| Crystal | Symmetry | Case | Theory | Result | experimental value |
|---|---|---|---|---|---|
| AgLiO₆Ta₂ | No. 155 | biaxial ε∥ = +3%, (0001) plane | r²SCAN | computed minimum direct band gap 2.376 eV | - |
| AlInS₃ | No. 194 | under uniaxial strain of +0.5% in the [11-20] direction | SevenNet-l3i5 (machine-learned potential) | strain energy 0.087 meV per atom; uniaxial stress (tension positive) 0.263 GPa | - |
| w-boron nitride | No. 186 | - | LDA | volume 5.7 Å³ per atom | BN (F-43m): volume 5.91 Å³/atom (diffraction) |
| K₂LiS₄V | No. 70 | biaxial ε∥ = -1%, (001) plane | r²SCAN+rVV10 | average electron effective mass 1.65 m₀ | - |